Computed values

ZnInSn in F-43m
functional: r²SCAN+rVV10
remark: doubtful
near-Fermi-level density of states (DOS, window half-width ≈ 0.2 eV): 0.449 states/eV per atom
⟨v_F⟩: 11.66 10⁵ m/s

TaIrZn2 in #216, Al incorporated on the Zn sublattice (next to 4 Ir and 4 Zn), 1 in 16
functional: PBEsol
remark: doubtful: the moment doesn't fit the electron count, so bands are partly filled on this k-mesh
theoretical HOMO-LUMO energy gap ΔE_HL: 0.000 eV

Ta5GaSi2 in #69, Cd incorporated on the Ga sublattice, 1 in 4
functional: HSEsol
near-Fermi-level density of states (DOS, window half-width ≈ 0.4 eV): 0.208 states/eV per atom

In2AlPAs2 in #156, Zn incorporated on the Al sublattice (next to 1 As and 3 P), 1 in 8
functional: r2SCAN
cell length a: 4.152 angstrom
lattice parameter c: 20.55 angstrom
average distance from the dopant site to its 4 nearest neighbors: 2.478 angstrom
relative change in mean atomic volume: -0.241 %

CoAgCu5 in #1
functional: WC
near-Fermi-level density of states (DOS, window half-width ≈ 0.4 eV): 0.665 states/eV per atom
maximum local spin moment: 1.573 μB

cadmium metastannate (CdSnO3) in #161
functional: r2SCAN
theoretical energy gap: 1.4 eV
experiment: CdSnO3 (perovskite): band gap 3.0 eV

ZrPt4Au4 in #139
functional: r2SCAN
near-Fermi-level density of states (DOS, window half-width ≈ 0.4 eV): 0.309 states/eV per atom

RbNa2AsCl6 in #148
functional: SevenNet-l3i5+D3(BJ) (machine-learned potential)
bulk modulus B: 14 GPa

MnCo2Al3 in #123
functional: r2SCAN
remark: doubtful
net magnetization: 0.3 μB per atom

zinc-blende indium nitride
functional: HSE06
theoretical widest band gap in the vicinity of the Fermi level: 0.501 eV
theoretical HOMO-LUMO energy gap ΔE_HL: 0.501 eV
experiment: band gap 0.61 eV (zincblende, direct)

WSTe, neutral W-on-Te antisite defect in a sheet, 48-atom cell
functional: HSE06
thickness d from the bottommost to the topmost atom: 3.606 angstrom
average outward displacement of the defect's nearest neighbors: -0.018 angstrom
displacement d_max of the most displaced host atom: 0.216 angstrom

BaSi2 in C2/m, (010) surface, 8.3 Å film
functional: PBEsol
E_vac − E_F: 3.5 eV

AgCd2AlTe4 in #121, Sb incorporated on the Te sublattice, 1 in 16
functional: PBEsol
substitution energy E_sub: 1.4 eV

gallium antimonide (GaSb), Cu incorporated on the Ga sublattice, 1 in 16
functional: r²SCAN+rVV10
theoretical widest band gap in the vicinity of the Fermi level: 0.505 eV
theoretical HOMO-LUMO energy gap ΔE_HL: 0.000 eV
experiment: undoped GaSb (F-43m): band gap 0.68 eV (300 K)

CaTlBr3 in #11, nanosheet, 2 layers
functional: HSE06
remark: doubtful
CBM effective mass: 0.84 m0

CaCu4In in #216, Zr incorporated on the Ca sublattice, 1 in 4
functional: r²SCAN+SOC
substitution energy E_sub: -0.3 eV

Sc3NiAl5 (10-10) in #189, 5.8 Å film
functional: PBEsol
surface formation energy: 1.7 J m-2

Y2Rh3Ge in R-3m, Si substituting for Ge, 1 in 4
functional: r2SCAN
near-Fermi-level density of states (DOS, window half-width ≈ 0.4 eV): 0.499 states/eV per atom

Mg3La4Ge in P4/mmm
functional: HSE06
remark: doubtful: it includes the strain energy of another functional's geometry
formation enthalpy: -0.3 eV/atom

Y3Sc2In2N7 in #160, neutral In-on-Sc antisite defect (site 1 of 2), 42-atom cell, from the pure elements
functional: HSE06
remark: doubtful: it includes the strain energy of another functional's geometry
formation energy E_f: 4.5 eV

VPd, (001) film, about 12 Å thick, with Ag for the outermost Pd
functional: r2SCAN
E_vac − E_F: 4.2 eV

germanium monosulfide (GeS) in #186, nanosheet, 2 layers
functional: r²SCAN+rVV10
remark: doubtful
electron affinity (EA): 4.6 eV
experiment: GeS (Pnma): electron affinity 4.11 eV (photoemission ionisation energy minus band gap)

Sc2NiGa, thin film exposing the (110) face, about 9 Å thick (on the ordered crystal's own axes), with Co for the outermost Ni
functional: HISS
theoretical energy gap: 0.0 eV

In3Ga3WO12 in R3, neutral Ga-on-In antisite, 38-atom cell, from the pure elements
functional: PBEsol
formation energy E_f: -0.4 eV